GGA-PBE predicts that cubic Ba2SnPbO6 (space group Fm-3m) (+2% biaxial strain in the (001) plane) has an energy relative to the unstrained structure of 8.464 meV per atom and a ⟨σ∥⟩ (tension positive) of 4.465 GPa.

MACE-MPA-0+D3(BJ) (machine-learned potential) predicts that trigonal Mo2S3Se (space group P3m1) (-3% uniaxial strain along [1-100]) has a wavenumber of the lowest-lying optical phonon at the Brillouin zone centre (negative if imaginary) of 19.39 cm⁻¹.

GGA-PBEsol gives Li2Zn3Te4 (space group P-43m) (+1.6% biaxial strain in the (111) plane, other dimensions held) an average nearest-neighbor distance of 2.687 angstrom, a shortest Te–neighbor distance in the first coordination shell of 2.685 angstrom and a longest Te–X distance (X = first-shell neighbor) of 2.703 angstrom.

GGA-PBE gives orthorhombic Nd5Mn2B2C5 (space group Cmmm) an a of 8.109 angstrom, a unit-cell edge length b of 15.35 angstrom and a unit-cell parameter c of 3.586 angstrom.

revTPSS predicts that cubic Rb2TaNbO6 (space group Fm-3m) has a ΔHf of -2.49 eV atom⁻¹.

GGA-PBE gives tetragonal LaYGa2O6 (space group P4/mmm) a calculated Eg^dir of 3.497 eV.

GGA-PBE predicts that a two-dimensional structure of CrSe2 (+2% uniaxial strain in its plane, at right angles to a shortest lattice vector) has a work function Φ of 5.56 eV.

WC gives trigonal Ga3AlP4 (space group P3m1) a direction-averaged hole mass mh (harmonic mean) of 0.284 m_0.

r²SCAN predicts that V5B2Si (space group I4/mcm) has a volume per atom of 11.1 Å³/atom. In the lab, it shows a volume of 11.38 Å³/atom (diffraction).

PET-OMAD-S (machine-learned potential) gives a two-dimensional structure of TaNbSe2S2I4 (+3% uniaxial strain in its plane, at right angles to a shortest lattice vector) an energy relative to the unstrained structure of 3.872 meV per atom and a uniaxial stress (tension positive) of 0.986 N/m.

B3LYP gives orthorhombic Na2NiO2 (space group Immm) (+3% uniaxial strain along [100]) a calculated bandgap energy of 3.65 eV.

GW (G0W0 from PBE) predicts that trigonal CaMg2Sb2 (space group P-3m1) (+2.4% uniaxial strain along [1-100]) has a calculated Eg^dir of 1.825 eV.

LDA predicts that orthorhombic ScGaAlN3 (space group Imm2) (+1% biaxial strain in the (001) plane) has a volume per atom of 9.6 Å³/atom.

GGA-PBEsol gives rhombohedral CoPd (space group R-3m) (-1.5% uniaxial strain along [0001]) a DOS near EF (about ±0.2 eV) of 1.081 states/eV per atom, a ⟨vF⟩ of 3.553 10⁵ m/s, a spin polarization near the Fermi level of -74.21 %, a max. atomic spin moment ms of 1.901 Bohr magnetons, an energy relative to the unstrained structure of 3.207 meV per atom and a longitudinal stress in uniaxial tension (+) or compression (−) of -5.222 GPa. Experimentally, unstrained Co0.5Pd0.5 (alloy, Fm-3m) has an ordered moment of 1.97 μB (for Co, magnetic diffuse neutron scattering).

r²SCAN predicts that Cs2SnI6 double perovskite has a volume per atom of 46.0 Å³/atom. As measured, it has a volume of 43.67 Å³/atom (293 K, diffraction).

SevenNet-0 (machine-learned potential) gives rhombohedral In2GaAlO6 (space group R3) a bulk modulus B0 of 173 GPa.